Calculated properties

WPt (001) surface (Pmma, orthorhombic), 15.0 Å film | DFT-r2SCAN | calculated energy band gap: 0.00 eV
In8Te2Se5S (Pm, monoclinic) | PBE+D3(BJ) | calculated energy band gap: 0.26 eV
Bi2Te2Se (R-3m), sheet, 1 layer | HSE06@PBE | calculated energy band gap: 1.38 eV; vs observed: bulk Bi2Te2Se (kawazulite, rhombohedral tetradymite-type, R-3m): band gap = 0.3 eV (single crystal, 295 K, infrared reflectance with Kramers-Kronig analysis)
NaYZnN2 (I4mm), (100) surface, 5.3 Å film | DFT-PBE | calculated energy band gap: 0.00 eV
LiAuAsCl (010) surface (Pmmn, orthorhombic), 14.3 Å film | PBE+D3(BJ) | calculated energy band gap: 0.00 eV
Zn4S3O (Pm-3m, cubic) | DFT-r2SCAN | calculated energy band gap: 0.00 eV
TiTaGe2Si2 (F222, orthorhombic) | LAK | calculated energy band gap: 0.00 eV
3R-NbS2 (R3m, rhombohedral), 2D sheet, 4 layers | rev-vdW-DF2 | calculated energy band gap: 0.00 eV; vs observed: bulk NbS2 (phase not stated): band gap = 0 eV (a metal, no gap)
Li2GaAlO4 (C2/m), (010) surface, 5.8 Å film | HSE06@PBE | calculated energy band gap: 4.78 eV
GeSiO4 (010) surface (P21/c, monoclinic), 6.6 Å film | PBE0+D3(BJ) | calculated energy band gap: 5.41 eV
Ga4TeSe3 (Cm, monoclinic), 2D sheet, 2 layers | PBE0@PBE | calculated energy band gap: 2.66 eV
MoO2Cl2 (Pmc21) | rev-vdW-DF2 (remark: doubtful) | calculated energy band gap: 1.97 eV